* Ba3Mg2Hf3As10 [Amm2, #38]: DFT-PBE density of states within about 0.4 eV of the Fermi energy 0.330 states/eV per atom
* Pt4Ni4Pd3Si5 [Pm, #6], under +2.25% shear between [010] and [001]: DFT-PBE density of states within about 0.4 eV of the Fermi energy 0.495 states/eV per atom
* RuCuAl4 [P4/nmm, #129], (001) plane strained biaxially by +1%: DFT-PBE density of states within about 0.4 eV of the Fermi energy 0.425 states/eV per atom, strain energy Es 1.564 meV/atom, mean biaxial stress (tension positive) 1.622 GPa
* ordered PtGe0.375Si0.625 [Pm, #6], (001) plane strained biaxially by +1%: PW91 density of states within about 0.4 eV of the Fermi energy 0.271 states/eV per atom
* Ti2NbN3 [Pmmn]: DFT (r2SCAN) density of states within about 0.4 eV of the Fermi energy 0.427 states/eV per atom, ΔE relative to the Pmmm configuration -5.934 meV/atom
* Co [Fm-3m], no spin: DFT (r2SCAN) density of states within about 0.4 eV of the Fermi energy 2.030 states/eV per atom, orientationally averaged unscreened plasma frequency 8.194 eV, ρ × λ (directional average) 2.814 10⁻¹⁶ Ω m², total energy with respect to the ferromagnetically initialised solution 495.8 meV per Co atom [experiment: Co (P63/mmc): plasma energy = 3.97 eV (Drude fit by eye to infrared optical constants), product of resistivity and mean free path = 12.2 10⁻¹⁶ Ω m² (film, by Fuchs' model, Fuchs-Sondheimer fit of resistivity against thickness)]
* AlBP2 [P-6m2, #187], at a pressure of 4.5 GPa: DFT (r2SCAN) density of states within about 0.4 eV of the Fermi energy 0.268 states/eV per atom
* HfNb3O8 [Immm], at 3 GPa: rSCAN density of states within about 0.4 eV of the Fermi energy 0.433 states/eV per atom
* Ni7Ge2Si2 [P3m1, #156], at a pressure of 6 GPa: DFT-PBEsol density of states within about 0.4 eV of the Fermi energy 0.493 states/eV per atom
* Ti7NiSi8 [Pm], -0.75% biaxial strain in the (001) plane: DFT-PBE density of states within about 0.4 eV of the Fermi energy 0.588 states/eV per atom, strain energy Es 0.992 meV/atom, mean biaxial stress (tension positive) -1.786 GPa
* Nb5MoN6 [P-6m2, #187], (0001) plane strained biaxially by +0.8%: DFT-PBEsol density of states within about 0.4 eV of the Fermi energy 0.196 states/eV per atom, strain energy Es 2.933 meV/atom, mean biaxial stress (tension positive) 5.906 GPa
* Ta2Nb5C7 [C2/m, #12], C2/m ordered phase, 48% dissimilar pairs: DFT-PBEsol density of states within about 0.4 eV of the Fermi energy 0.347 states/eV per atom, total energy with respect to the C2/m configuration with 33% unlike-atom pairs -0.739 meV/atom
* WTaS4 [P-3m1, #164]: RPBE (remark: doubtful) density of states within about 0.4 eV of the Fermi energy 0.317 states/eV per atom
* Na2MoO3 [C2/m]: DFT (r2SCAN) density of states within about 0.4 eV of the Fermi energy 0.300 states/eV per atom
* Ta2V3Si [P63/mmc]: MS2 density of states within about 0.4 eV of the Fermi energy 0.968 states/eV per atom
* Fe7CoPdNi5 [P4mm, #99]: vdW-DF-C09 density of states within about 0.4 eV of the Fermi energy 0.925 states/eV per atom, spin polarization ratio near the Fermi energy -28.04 %, largest local spin magnetic moment μ_spin 2.632 Bohr magnetons
* Ru2PS2Br [P21, #4]: DFT-PBEsol (remark: doubtful: the average over energy may be far from the value at the Fermi level itself, and can even change the other way) density of states within about 0.4 eV of the Fermi energy 0.207 states/eV per atom
* HfTaMoC3 [P-3m1, #164], P-3m1 ordered phase, 0% dissimilar pairs: PBEsol+SOC density of states within about 0.4 eV of the Fermi energy 0.360 states/eV per atom
* AuCuSn2 [R-3, #148], (0001) biaxial strain, ε∥ = +2%, ε⊥ = 0: PBE+D3(BJ) density of states within about 0.4 eV of the Fermi energy 0.336 states/eV per atom
* Te2MoO9 [P4/mmm]: DFT (LDA) density of states within about 0.4 eV of the Fermi energy 0.153 states/eV per atom
* W2MoReS8 [P-6m2, #187]: DFT (LDA) density of states within about 0.4 eV of the Fermi energy 0.248 states/eV per atom, largest local spin magnetic moment μ_spin 0.000 Bohr magnetons
* Ta3C2Si [P63/mmc, #194], (0001) plane strained biaxially by -1.5%: r²SCAN+SOC density of states within about 0.4 eV of the Fermi energy 0.416 states/eV per atom
* W3MoGe2Si6 [C2/m, #12]: DFT (r2SCAN) density of states within about 0.4 eV of the Fermi energy 0.119 states/eV per atom
* HfZr3W2N6 [P-3m1, #164]: DFT-PBEsol density of states within about 0.4 eV of the Fermi energy 0.390 states/eV per atom